Computed values

HSE06 hybrid DFT predicts that a 2D form of CdF₂ has an EA of 4.40 eV.
PET-MAD-S 1.6 (machine-learned potential) gives CdHg₃Zn₂O₆ in P3m1 (under 12 GPa) an atomic volume of 13.6 Å^3/atom.
WC gives TiHfCN in R3m an electronic density of states near the Fermi level (within about 0.2 eV) of 0.298 states/eV per atom and a mean Fermi velocity ⟨vF⟩ of 6.695 10⁵ m/s.
PBE+D3(BJ) gives W2SSe3 in P3m1 an a of 3.245 Å, a lattice constant c of 12.61 Å, a ρ of 9.196 g/cm^3 and an average nearest-neighbor distance ⟨dNN⟩ of 2.493 Å.
DFT (PBEsol) predicts that NiW in Pmm2 ((001)-plane biaxial strain: -0.5%) has an a of 2.621 Å, a length of lattice vector b of 3.677 Å, a lattice constant c of 8.119 Å, a ρ of 15.44 g/cm^3, an average nearest-neighbor distance ⟨dNN⟩ of 2.544 Å and a shortest bond length from Ni to its first coordination sphere of 2.497 Å.
DFT (PBEsol) predicts that fluorite-type MgF₂ has an atomic volume of 9.9 Å^3/atom. Measurements on MgF2 (P42/mnm) find a volume of 10.87 Å³/atom (diffraction).
r2SCAN meta-GGA predicts that SiGa in Fm3̄m (remark: doubtful: it includes the strain energy of another functional's geometry) has an energy difference ΔE with respect to the I4̄m2 phase of 33.77 meV atom⁻¹.
rigid-ion Morse (force field) gives SnGeSi₂O₈ in P1 ((001)-plane biaxial strain: -0.5%) a strain energy Es of 0.042 meV atom⁻¹ and an average in-plane normal stress (+ tensile, − compressive) of -0.074 GPa.
MACE-MPA-0 (machine-learned potential) predicts that LiGaSn₂As₄ in I4̄ (under 3 GPa) has an atomic volume of 25.0 Å^3/atom.
DFT (PBEsol) gives Sn3SiGe5C9 in P31m (-2% biaxial strain in the (0001) plane) a perpendicular strain ε⊥ along the (0001) normal of 0.633 %.
DFT (PBE) gives Ni in Fm-3m (+0.8% biaxial strain in the (111) plane) a magnetic moment of 0.62 μ_B/atom. When unstrained Ni (fcc, Fm-3m) is measured, the saturation moment per atom is 0.606 μB (0 K).
DFT (PBEsol) predicts that PdNi5Al6 in C2/m (-1.5% biaxial strain in the (010) plane) has a d_max from Ni to its first coordination shell of 2.527 Å and a perpendicular strain ε⊥ along the (010) normal of 2.252 %.
DFT-LDA predicts that CeB6 in Pm-3m (+1% uniaxial strain along [111]) (remark: doubtful) has an electronic density of states near the Fermi level (within about 0.2 eV) of 0.771 states/eV per atom and a spin polarisation in the vicinity of the Fermi level of 61.66 %.
DFT (PBE) gives VMn₃O₈ in C2/m (remark: doubtful) an atomic volume of 9.6 Å^3/atom.
PBE+D2 predicts that wurtzite AlAs in P63mc has an atomic volume of 22.5 Å^3/atom. In the lab, AlAs (F-43m) shows a volume of 22.67 Å³/atom (diffraction).
MACE-MPA-0 (machine-learned potential) gives TiSiO₄ in F4̄3m an aggregate compressional wave velocity VP of 8.711 km s⁻¹, a polycrystalline shear wave velocity of 3.795 km s⁻¹ and a Debye characteristic temperature from elastic data of 463.5 K.
DFT (PBEsol) gives wurtzite ZnS (biaxially strained by +1.5% in the (101̄0) plane, cell otherwise fixed) a theoretical minimum vertical band gap of 1.967 eV. As measured, unstrained ZnS (2H, P63mc) has a band gap of 3.91 eV (2 K, gap at Gamma).
DFT (PBE) gives Mo₃Ir in Pm3̄n ((001)-plane biaxial strain: +2.4%) an electronic density of states near the Fermi level (within about 0.2 eV) of 1.232 states/eV per atom.
DFT (PBEsol) predicts that half-Heusler NbFeSb has a formation energy of -0.42 eV per atom.
MS2 gives AuGaH₄ in Cmmm an electronic density of states near the Fermi level (within about 0.2 eV) of 0.026 states/eV per atom.
PBE+D3(BJ) gives NbW₃S₈ in Pmm2 ((010)-plane biaxial strain: -0.5%) a theoretical E_gap of 0.00 eV.
DFT (PBE) gives a 2D form of VS₂ an a of 3.185 Å, an average nearest-neighbor distance ⟨dNN⟩ of 2.371 Å, an out-of-plane distance between the outermost atoms of 2.992 Å, a shortest bond length from V to its first coordination sphere of 2.371 Å and a d_max from V to its first coordination shell of 2.371 Å.
DFT (PBE) gives B2 HfCo in Pm-3m (remark: not the ground state) an electronic density of states near the Fermi level (within about 0.2 eV) of 0.809 states/eV per atom, a mean Fermi velocity ⟨vF⟩ of 3.829 10⁵ m/s, a spin polarisation in the vicinity of the Fermi level of 7.17 % and a largest local magnetic moment (spin contribution) of 0.922 μB.
DFT (PBE) gives In₂GaAs₃ in Imm2 (sheared by +4.5% between the [001] and [100] axes) an average nearest-neighbor distance ⟨dNN⟩ of 2.544 Å, a shortest bond length from In to its first coordination sphere of 2.641 Å and a d_max from In to its first coordination shell of 2.683 Å.
r2SCAN meta-GGA predicts that tiemannite (HgSe) ((111)-plane biaxial strain: -1.2%) has a wavenumber of the lowest-lying optical phonon at the Brillouin zone centre (negative if imaginary) of 118.7 cm⁻¹.
PET-OMat-S (machine-learned potential) gives Mo₂CoNi in P4/mmm an atomic volume of 13.3 Å^3/atom.
SevenNet-l3i5 (machine-learned potential) predicts that antifluorite K₂PtBr₆ ((001)-plane biaxial strain: +3%) has a strain energy Es of 2.584 meV atom⁻¹ and an average in-plane normal stress (+ tensile, − compressive) of 0.387 GPa.
GFN1-xTB (tight binding) gives 21R-SiC (sheared by +2.25% between the [112̄0] and [11̄00] axes) a theoretical minimum vertical band gap of 2.928 eV. Experimentally, unstrained SiC (3C, F-43m) has a smallest direct gap of 6.0 eV (298 K).
DFT (PBE) gives rutile TiO2 in P42/mnm an atomic volume of 10.7 Å^3/atom. In the lab, TiO2 (P42/mnm) shows a volume of 10.40 Å³/atom (diffraction).
PET-OMAD-S+D3(BJ) (machine-learned potential) predicts that bromellite (BeO) (under uniaxial strain of -0.8% in the [0001] direction) has a strain energy Es of 0.646 meV atom⁻¹ and an axial stress under uniaxial loading (tensile positive) of -3.812 GPa.
DFT (PBEsol) gives LiAlGe in F4̄3m an atomic volume of 17.8 Å^3/atom. In the lab, it shows a volume of 17.81 Å³/atom (293 K, diffraction).
PBE+U predicts that Cu₂ZnCrO₄ in C222₁ has a magnetic moment of 0.25 μ_B/atom.